Computed values

Within r²SCAN, Cd2ZnTe3 in Cc is found to have a calculated E$_g$^dir of 1.31 eV.
trigonal CaAs$_2$O$_6$ in P$\bar{3}$1m was studied in HSE06, where its calculated E$_g$^dir equals 6.01 eV and its calculated E$_g$^SOC equals 5.71 eV.
Measurements on BiGaTeO6 (P312) find a band gap of 3.49 eV (298 K, UV-vis diffuse reflectance). trigonal BiGaTeO$_6$ in P$\bar{3}$1c was studied in HSE06, where its calculated E$_g$^dir equals 3.94 eV and its calculated E$_g$^SOC equals 3.09 eV.
Within HSE06, orthorhombic MgCd$_3$Se$_4$ in Pmn2$_1$ is found to have a calculated E$_g$^dir of 2.10 eV.
Within HSE06, Li4Zr3S8 in R-3m is found to have a calculated E$_g$^dir of 1.92 eV and a calculated E$_g$^SOC of 1.88 eV.
When PbTiO3 (P4mm) is measured, the density is 7.999 g/cm³ (tetragonal, single crystal). tetragonal PTO was studied in HSEsol, where its calculated E$_g$^dir equals 3.92 eV, its calculated E$_g$^SOC equals 2.90 eV, its ρ equals 7.95 g/cm3 and its decomposition energy (negative if stable) equals -19 meV per atom.
Within HSE06, orthorhombic ZnInON in Pca2$_1$ is found to have a calculated E$_g$^dir of 1.36 eV and a calculated E$_g$^SOC of 1.36 eV.
Within HSE06, triclinic IrSb$_2$C$_3$O$_3$F$_{13}$ in P$\bar{1}$ is found to have a calculated E$_g$^dir of 5.02 eV.
6H-Ba$_4$Ta$_2$O$_9$ in P6$_3$/m was studied in HSE06, where its calculated E$_g$^dir equals 5.67 eV, its calculated E$_g$^SOC equals 5.64 eV, its ρ equals 6.60 g/cm3 and its decomposition energy (negative if stable) equals -32 meV per atom.
Experiment gives AlTaO4 (Pbcn) a density of 7.47 g/cm³ (alumotantite). Within HSE06, orthorhombic AlTaO$_4$ (aluminum tantalate) in Pbcn is found to have a calculated E$_g$^dir of 5.07 eV, a ρ of 7.55 g/cm3 and a decomposition energy (negative if stable) of 13 meV per atom.
Within HSE06, monoclinic Mg$_6$SeS$_5$ in C2/m is found to have a calculated E$_g$^dir of 3.62 eV and a calculated E$_g$^SOC of 3.47 eV.
triclinic LaBN$_2$ in P$\bar{1}$ was studied in HSE06, where its calculated E$_g$^dir equals 3.42 eV, its calculated E$_g$^SOC equals 3.26 eV, its ρ equals 5.84 g/cm3 and its decomposition energy (negative if stable) equals -13 meV per atom.
Within HSE06, orthorhombic CsCdInF$_6$ in Imma is found to have a calculated E$_g$^dir of 5.41 eV.
Within HSE06, cubic PdZrF$_6$ in Fm$\bar{3}$m is found to have a calculated E$_g$^dir of 4.53 eV, a ρ of 3.55 g/cm3 and a decomposition energy (negative if stable) of -18 meV per atom.
Within HSE06, tetragonal NaInSe$_2$ in I$\bar{4}$2d is found to have a calculated E$_g$^dir of 2.34 eV.
orthorhombic CuPd(CN)$_4$ in Cmcm was studied in HSE06, where its calculated E$_g$^dir equals 4.01 eV and its calculated E$_g$^SOC equals 3.90 eV.
In experiments on BiTaO4 (phase not stated), the band gap is 2.7 eV and the density is 9.149 g/cm³ (from XRD lattice parameters). In experiments on BiTaO4 (P-1), the band gap is 3.06 eV (powder, UV-vis diffuse reflectance). Within HSE06+D3, BiTaO4 in Pnna is found to have a calculated E$_g$^dir of 4.59 eV, a calculated E$_g$^SOC of 4.28 eV, a ρ of 9.33 g/cm3 and a decomposition energy (negative if stable) of -33 meV per atom.
trigonal K$_2$TeO$_3$ (potassium tellurite) in P$\bar{3}$ was studied in HSE06, where its calculated E$_g$^dir equals 5.04 eV, its calculated E$_g$^SOC equals 4.83 eV, its ρ equals 3.40 g/cm3 and its decomposition energy (negative if stable) equals -107 meV per atom.
rhombohedral CaHf(BO$_3$)$_2$ in R$\bar{3}$ was studied in HSE06, where its calculated E$_g$^dir equals 6.97 eV, its calculated E$_g$^SOC equals 6.96 eV, its ρ equals 4.93 g/cm3 and its decomposition energy (negative if stable) equals -2 meV per atom.
monoclinic K$_2$HfF$_6$ (potassium hexafluorohafnate) in C2/c was studied in r²SCAN, where its calculated E$_g$^dir equals 7.26 eV.
In experiments on B6As (R-3m), the band gap is 3.47 eV (0 K, photoluminescence at 8-294 K). In experiments on B6As (R-3m), the smallest direct gap is 3.46 eV (film, room-temperature spectroscopic ellipsometry). Within HSE06, B6As in R-3m is found to have a calculated E$_g$^dir of 3.54 eV and a calculated E$_g$^SOC of 3.39 eV.
Experimentally, VO2 (C2/m) has a density of 4.05 g/cm³ (VO2(B)). B-phase vanadium dioxide was studied in HSE06, where its calculated E$_g$^dir equals 1.76 eV, its ρ equals 4.07 g/cm3 and its decomposition energy (negative if stable) equals -28 meV per atom.
double perovskite Ba$_2$LuNbO$_6$ was studied in HSE06, where its calculated E$_g$^dir equals 4.53 eV and its calculated E$_g$^SOC equals 4.50 eV.
Within HSE06, monoclinic KSbP$_2$Se$_6$ in P2$_1$ is found to have a calculated E$_g$^dir of 2.62 eV and a calculated E$_g$^SOC of 2.48 eV.